ZnAl6SnN8 (Pm), under uniaxial strain of -3% in the [010] direction
functional: HSE06@PBE
theoretical minimum vertical band gap: 3.461 eV

ordered Zr0.25Ti0.75O2 (C222), under uniaxial strain of +1% in the [010] direction
functional: GFN1-xTB (tight binding)
remark: doubtful
electron effective mass m*: 1.26 m₀

PbTe (Fm-3m), at 4 GPa
functional: r2SCAN
bulk modulus B0: 59 GPa
experiment: PbTe (rock salt, Fm-3m) at ambient pressure: bulk modulus 45.6 GPa (0 K, ultrasonic wave velocity in single crystal)

Cu4PbP10 (R3m)
functional: PBEsol
formation energy from the elements: -0.14 eV per atom

TiNb3Ru8 (P-4m2)
functional: optB88-vdW
theoretical VBM–CBM gap: 0.00 eV

HfWSi4 (P2/c)
functional: PBE
formation energy from the elements: -0.35 eV per atom

In4Ga2Se5S, sheet, +1.5% biaxial strain in its plane
functional: PBE0@PBE
remark: doubtful
electron affinity χ: 3.84 eV

NbVSi2 (Pmmm)
functional: PBE
formation energy from the elements: -0.30 eV per atom

V2Te3 (P-31c)
functional: PET-OMat-S (machine-learned potential)
cell volume per atom: 25.0 Å³/atom

AlInO3 (R3c), +0.8% equibiaxial strain in (0001)
functional: HSE06@PBE
theoretical VBM–CBM gap: 3.95 eV

CuAu-ordered GaP0.5As0.5
functional: r2SCAN
cell volume per atom: 21.7 Å³/atom

MoReS4, atomically thin sheet
functional: PET-OMAD-S (machine-learned potential)
remark: without LO-TO splitting
highest optical phonon frequency at Γ: 405 cm-1

rhombohedral double perovskite Ba2BiTaO6
functional: PBE
cell volume per atom: 16.3 Å³/atom

wurtzite GaAs (P63mc)
functional: r2SCAN
cell volume per atom: 22.9 Å³/atom
experiment: GaAs (F-43m): volume 22.59 Å³/atom (diffraction)

KNbO3 (P4mm)
functional: PBE
cell volume per atom: 13.5 Å³/atom
experiment: volume 12.98 Å³/atom (diffraction)

SmFe2Sb2 (I4/mmm)
functional: PBE
a-axis lattice constant: 4.014 Å
unit-cell edge length c: 13.49 Å
crystallographic density Dx: 7.729 g cm⁻³
mean distance to the closest neighbouring atom: 2.755 Å